[DFT-HSE06] Chevrel-phase Li2Mo3S4: theoretical band gap = 2.21 eV
[DFT-r2SCAN] hafnium pyroarsenate (HfAs2O7) (P212121): mean atomic volume = 16.4 Å³/atom
[r2SCAN+rVV10] ScZr2N2 (R-3m): ρ = 5.96 g cm⁻³, decomposition energy (negative if stable) = 58 meV/atom, cohesion energy = 6.85 eV per atom, DOS(EF) = 0.46 per eV per atom
[a learned potential, on slabs that it relaxed and DFT didn't] La5Ni3Ga2Si3BrF (R3m): weighted surface energy ⟨γ⟩ from the Wulff construction (slabs optimised with an ML potential, not with DFT) = 0.57 J/m², surface area share of the dominant form in the equilibrium morphology (slabs relaxed by ML potential, not DFT) = 69 %, Wulff shape flatness (MLIP-relaxed slabs, no DFT relaxation) = 4.24, elongation of the Wulff construction from slabs optimized with a machine learning interatomic potential but not with DFT = 1, ECS sphericity from MLFF-relaxed slabs without DFT relaxation = 0.65
[r2SCAN+rVV10] Zr5ZnSb2 (I4/mcm): B0 = 120 GPa
[DFT-r2SCAN] NdCuS2 (P21/c): elastic shear modulus = 42 GPa, elastic modulus = 108 GPa
[DFT-r2SCAN] LaSc3Ge2 (P4/nmm): mean atomic volume = 23.4 Å³/atom
[DFT-HSE06] Ca3BeV12O32 (Cm): ΔHf = -2.58 eV per atom
[r2SCAN+rVV10] CaSnTeO6 (Pna21): mean atomic volume = 12.3 Å³/atom
[r2SCAN, harmonic] ZrPtGe (F-43m): r2SCAN frequency of the lowest optical mode at Γ (negative values denote imaginary frequencies) = 174 cm⁻¹, frequency of the top phonon branch at Γ at the r2SCAN level, ignoring LO-TO splitting = 211 cm⁻¹, softest cell-doubling zone-boundary phonon in r2SCAN (imaginary frequencies given as negative) = 82 cm⁻¹, frequency of the leading phonon instability in r²SCAN (negative, 0 if no mode is unstable) = 0 cm⁻¹, highest phonon frequency calculated with r2SCAN = 248 cm⁻¹, centre of gravity of the r²SCAN vibrational density of states = 164 cm⁻¹
[r2SCAN+rVV10] Na3Ba2Ir6B6 (I4/mmm), (001) surface, another cut: surface energy = 0.32 J/m²
[DFT-r2SCAN] Pb2V2O7 (C2/m): mean atomic volume = 16.2 Å³/atom; vs experiment: Pb2V2O7 (P21/c): volume = 14.87 Å³/atom (diffraction)
[DFT-r2SCAN] Sr2C2O (Pnma): elastic shear modulus = 15 GPa, elastic modulus = 42 GPa
[HSEsol] Sr4Ti3GeO12 (P4/m): mean atomic volume = 11.3 Å³/atom
[r2SCAN+U] AlWO5 (C2/c), (110) slab, on: anion: H adsorption energy at an anion site = -3.02 eV
[DFT-r2SCAN] ScTcN2 (Pnma): elastic shear modulus = 166 GPa, elastic modulus = 410 GPa